Calculated properties

DFT (PBE) run on chromium lead oxide (CrPb2O5) (#12) finished: lattice constant a = 14.14 Å, unit-cell edge length b = 5.824 Å, c = 7.300 Å; vs experiment: a = 14.018, b = 5.683, c = 7.143 Å (powder X-ray and electron diffraction, on the paper's own axes)
DFT (PBEsol) run on C15 ScIr2 (#227) finished: lattice constant a = 7.329 Å; vs experiment: a = 7.348 Å (C15)
PBE+D3(BJ) run on Sn3S4Se2 (#12) finished: lattice constant a = 13.52 Å, unit-cell edge length b = 3.723 Å, c = 8.689 Å, volumetric mass density = 5.023 g/cm^3, avg. NN distance rNN = 2.603 Å, interaxial angle β in the conventional cell = 103.8 degrees
PBE+D3(BJ) run on Hg3AsSe4I (P63mc) finished: lattice constant a = 7.807 Å, c = 9.756 Å, volumetric mass density = 7.220 g/cm^3, avg. NN distance rNN = 2.598 Å, average layer spacing d_avg = 4.878 Å; vs experiment: a = 7.69, c = 9.968 Å (hexagonal)